First-principles data

rev-vdW-DF2 gives a nanosheet of 2H-WS2 (N = 4 layers) a theoretical band gap of 1.12 eV. In the lab, WS2 (2H monolayer, P63/mmc) shows a band gap of 2.26 eV (monolayer, UV-vis absorption).